DFT results

When PdSe2 (Pbca) is measured, the band gap is 0.5 eV (layered pentagonal, optical transmission and reflection). With GW (G₀W₀@HSE06), we obtain for orthorhombic PdSe2 (start: HSE06) a calculated band gap of 0.72 eV.
Calculations on MnTi2O6 (Cmmm) with DFT-HSE06 yield a calculated band gap of 1.77 eV.